{"formula": "Sn3Ge5Se8", "sg": "P1", "xc": "DFT-r2SCAN", "theoretical band-gap energy [eV]": 0.98}
{"formula": "Nb3SnS5Se3", "sg": "P3m1", "xc": "GFN1-xTB (tight binding)", "remark": "doubtful: it relaxed to a cell whose proportions differ from the given one's by over 8%", "DOS within ~0.4 eV of EF [states/eV per atom]": 0.885}
{"formula": "cubic InZr3N", "sg": "Pm-3m", "case": "-3% axial strain in the [001] direction", "xc": "DFT-r2SCAN", "longitudinal stress in uniaxial tension (+) or compression (−) [GPa]": -0.704}
{"formula": "In5AlN4Sb2", "sg": "Pmm2", "xc": "DFT-r2SCAN", "mean atomic volume [A^3/atom]": 19.6}
{"formula": "tetragonal Y3Al2", "sg": "P4/mmm", "case": "P = 6 GPa", "xc": "DFT-r2SCAN", "DOS within ~0.2 eV of EF [states/eV per atom]": 0.610}
{"formula": "CoGaGe", "sg": "P4/nmm", "xc": "DFT (LDA)", "remark": "doubtful", "E_form [eV/atom]": -0.29}
{"formula": "monoclinic ordered PdGe0.5Si0.5", "sg": "P21", "xc": "DFT-HSE06", "remark": "doubtful: it includes the strain energy of another functional's geometry", "E_form [eV/atom]": -0.46}
{"formula": "trigonal Al4Ga4Se7S", "sg": "P3m1", "case": "biaxially strained by +1.5% in the (0001) plane", "xc": "rVV10", "theoretical band-gap energy [eV]": 0.33}
{"formula": "monoclinic Pt3SSe3Te2", "sg": "Cm", "case": "(001) in-plane biaxial strain of +2%, no out-of-plane cell relaxation", "xc": "rMS-RPBEl", "theoretical band-gap energy [eV]": 0.00}
{"formula": "orthorhombic Cu4Y3Ge4", "sg": "Immm", "xc": "DFT-PBEsol", "mean atomic volume [A^3/atom]": 17.0}
{"formula": "Ba2GaTaO6", "sg": "I4/mmm", "case": "on the lattice of Sr2GaTaO6", "xc": "DFT-PBEsol", "theoretical band-gap energy [eV]": 4.03}
{"formula": "monoclinic Ga4CaO7", "sg": "C2/c", "case": "+1% axial strain in the [010] direction", "xc": "EV93", "remark": "doubtful", "hole effective mass mh* harmonically averaged over directions [m₀]": 1.974}
{"formula": "trigonal Al6CuNi3", "sg": "P3m1", "xc": "DFT-r2SCAN", "E_form [eV/atom]": -0.56}
{"formula": "tetragonal TaZrSr2O6", "sg": "I4/m", "xc": "DFT-r2SCAN", "mean atomic volume [A^3/atom]": 13.5}
{"formula": "SnCl2", "sg": "P-3m1", "xc": "SevenNet-l3i5 (machine-learned potential)", "remark": "doubtful: it includes the strain energy of another functional's geometry", "E_form [eV/atom]": -1.00, "measured": "SnCl2 (Pnma): formation enthalpy -325.1 kJ/mol (298 K, tabulated standard enthalpy of formation)"}
{"formula": "monoclinic Hg3Cd2Se2TeS2", "sg": "Pm", "case": "P = 1.5 GPa", "xc": "Stillinger-Weber (force field)", "mean atomic volume [A^3/atom]": 27.1}